Simulation summary

[r²SCAN+rVV10] rhombohedral bismuth manganese telluride Bi2MnTe4 in R-3m: elastic constant C33 = 37.8 GPa, elastic constant C44 = 18.4 GPa, elastic constant C66 = 23.8 GPa
[DFT-r2SCAN] PrRu4P12 in Im-3: V/N = 15.5 Å³/atom
[optB88-vdW] CdCl2-type I2Ni: V/N = 29.1 Å³/atom
[HSEsol] ZrSiO4 in I41/amd: high-frequency dielectric constant = 3.70 [expt.: electronic permittivity 3.84 (zircon, at optical frequencies, approximate)]
[B3LYP] scheelite-type F4LiLu: calculated E_gap = 10.08 eV [expt.: band gap 11.0 eV (scheelite)]
[LAK] skutterudite LaOs4Sb12: E_form = -0.19 eV atom⁻¹
[HISS] monoclinic Br2LaS2Sb in P21/c, lattice parameters and atomic positions from r2SCAN+rVV10: calculated E_gap = 3.35 eV
[rev-vdW-DF2] A15 SnV3 in Pm-3n: E_form = -0.07 eV atom⁻¹ [expt.: formation enthalpy -66.9 kJ/mol, or -0.173 eV/atom (cubic, 298 K)]
[RPA] cubic Laves phase NdPt2, based on the r2SCAN crystal structure: E_form = -1.06 eV atom⁻¹ [expt.: formation enthalpy -293.8 kJ/mol (powder, direct synthesis calorimetry)]
[an optimally tuned hybrid with spin-orbit coupling] yttrium gallium garnet (Ga5O12Y3), based on the r2SCAN crystal structure: calculated E_gap = 6.24 eV [expt.: band gap 6.6 eV (garnet, 298 K)]
[B3LYP] hexagonal PrNi5 intermetallic in P6/mmm (remark: 4f moments left out): net spin moment = 0.38 μB/atom
[B3LYP] tetragonal copper zinc tin selenide Cu2ZnSnSe4 in I-42m: calculated minimum direct band gap = 0.78 eV [expt.: Cu2ZnSnSe4 (tetragonal, I-4): band gap 1.0 eV]
[optB88-vdW] LiZnN in F-43m: V/N = 9.8 Å³/atom [expt.: volume 9.67 Å³/atom (diffraction)]
[vdW-DF2] B4C in Cm: V/N = 7.4 Å³/atom
[optB88-vdW] Ti2CS in P63/mmc: vL = 8.81 km/s, shear-wave speed = 5.37 km/s, TD = 758 K [expt.: longitudinal speed of sound 8180 m/s (polycrystal), transverse speed of sound 5.2 km/s (hexagonal 211 MAX phase, ceramic, 300 K, ultrasonic echo-pulse), Debye temperature 611 K (211 MAX phase, calorimetric)]
[BEEF-vdW] K2O2 in Cmce: E_form = -1.10 eV atom⁻¹ [expt.: formation enthalpy -494.1 kJ/mol, or -1.28 eV/atom (298.15 K)]